Calculated properties

Compound	Symmetry	Case	measured	Method	Calculated bandgap energy [eV]
ZnMn₃SeTe₃	No. 156	lattice fixed to that of Cd₃ZnSeTe₃	-	DFT (LDA)	0.00
MgInSnSb	P4mm	-	-	DFT-PBEsol	0.00
hafnium nitride (HfN)	No. 189	under biaxial strain of +3% in the (0001) plane	unstrained HfN (Fm-3m): band gap 0 eV (a metal, no gap)	DFT (r2SCAN)	0.00
SbCl₅	No. 14	at p = 1 GPa	-	vdW-DF3-opt2	1.57